- Au$_3$TaTe$_4$ (#121): r²SCAN+rVV10 total magnetic moment per atom 0.0 μ_B/atom
- B2 rhodium silicide: PBEsol total magnetic moment per atom 0.0 μ_B/atom
- PbBiO2I (I4mm): HSE06 with spin-orbit coupling ΔE$_{valley}$ (VBM, HSE06) 24 meV, E$_g$^dir − E$_g$ (HSE06+SOC) 0.11 eV
- lithium tungstate (Li$_2$WO$_4$) (#14), window: 700 1400: r2SCAN (remark: with a line 99% as strong at 759 cm⁻¹) frequency of the most intense Raman mode in the 700–1400 cm⁻¹ range 857 1/cm
- antimony telluroiodide (SbTeI) (#12): vdW-DF3-opt2 volume 35 Å^3/atom; vs lab value: volume = 34.63 Å³/atom (diffraction)
- Ti$_2$H (#224): phonons alone in r²SCAN, at 300 K electron λ$_{mfp}$ (300 K, r2SCAN) 2.9 nm
- NaAu$_2$P (#141): r²SCAN+rVV10 wavenumber of the lowest optical phonon at the Γ point 12 1/cm, frequency of the highest optical mode at the Γ point (LO–TO splitting included) 384 1/cm
- RbNbMoO6 (Cc): r2SCAN mass density 4.30 g/cc, energy above the convex hull of competing phases -7 meV per atom, cohesive energy of the solid 5.82 eV per atom
- Ga$_3$AlS$_4$ (#11): r2SCAN mass density 3.35 g/cc, energy above the convex hull of competing phases 29 meV per atom, cohesive energy of the solid 3.84 eV per atom
- Lu$_3$Si$_3$B$_2$H (#189): r2SCAN electrical resistivity due to phonon scattering at room temperature in the direction of highest conductivity, calculated with r²SCAN 34.33 uOhm cm, maximum-to-minimum directional resistivity ratio from the r²SCAN functional 1.1, phonon-limited resistivity at 77 K from the Ziman formula (r2SCAN) 3.93 uOhm cm, phonon-limited TCR at room temperature 0.42 % per K, Drude relaxation time at room temperature (r2SCAN) 9.7 fs, ħω_p (r²SCAN) 3.72 eV
- MgZn$_7$ (#187), wavelength: 532, thickness: 10: PBEsol, from the optical spectrum ω$_p$,intra 7.66 eV
- Sc$_3$Ti$_2$N$_5$ (#139): r2SCAN 300 K resistivity of 8-nm-wide square nanowires calculated with the r²SCAN functional 62.1 uOhm cm
- Sr$_2$LaF$_7$ (#79): r2SCAN heat of formation -4.3 eV per atom
- Tc$_3$SnAs$_6$ (#64): r²SCAN+rVV10 volume 17 Å^3/atom
- TaMoSe$_2$S$_2$ (#187): rev-vdW-DF2 total magnetic moment per atom 0.0 μ_B/atom
- Y$_2$PtAg (#225): r2SCAN total magnetic moment per atom 0.0 μ_B/atom
- KHg(CN)2I (Cmcm): r²SCAN+rVV10 low-frequency dielectric constant 12
- CaGeN$_2$ (#122): a fit to the RPA's screening (on r²SCAN's bands) screening wave vector 1.40 Å⁻¹
- palladium monotelluride (PdTe) (#160): PBEsol ρ(300 K) for 8 nm × 8 nm wire 26.0 uOhm cm
- Nd$_{14}$Ti$_{15}$O$_{39}$S$_{12}$ (#5): r2SCAN mass density 5.12 g/cc, energy above the convex hull of competing phases 25 meV per atom
- MgCuAl$_3$Sb$_4$ (#215): r²SCAN+rVV10 volume 27 Å^3/atom
- calcium pyroniobate (Ca$_2$Nb$_2$O$_7$) (#33): r2SCAN low-frequency dielectric constant 128; vs lab value: Ca2Nb2O7 (monoclinic, P21): static permittivity = 45 (constant strain, 33 component)
- yttrium oxycyanamide (Y$_2$O$_2$(CN$_2$)) (#164): HSE06 calculated energy gap 5.2 eV
- K2PtO (P4/mmm): HSE06 volume 32 Å^3/atom
- Mn5Si3-type Y$_5$Si$_3$: PBE mass density 4.45 g/cc, energy above the convex hull of competing phases -43 meV per atom, cohesive energy of the solid 5.06 eV per atom, D(E$_F$) 0.58 per eV per atom; vs lab value: density = 4.46 g/cm³ (Mn5Si3 type)
- spinel CuRh$_2$Se$_4$: r2SCAN v$_F$ 1.79 10⁵ m/s
- RbGeBr3 (Cc): r²SCAN+rVV10 mass density 3.90 g/cc, energy above the convex hull of competing phases 11 meV per atom, cohesive energy of the solid 3.05 eV per atom
- Tb$_2$Mg$_3$Si$_3$O$_{12}$ (#45): r2SCAN low-frequency dielectric constant 11
- GeBrCl (#31): optB86b-vdW total magnetic moment per atom 0.0 μ_B/atom
- InS (I4/mmm): r²SCAN+rVV10, averaged at 300 K average hole effective mass 0.28 m_e
- KBaAu4 (P6/mmm): r2SCAN mass density 9.49 g/cc, energy above the convex hull of competing phases 18 meV per atom, cohesive energy of the solid 3.32 eV per atom, D(E$_F$) 0.23 per eV per atom
- Sr$_4$NiPtCu$_2$ (#187): r2SCAN volume 31 Å^3/atom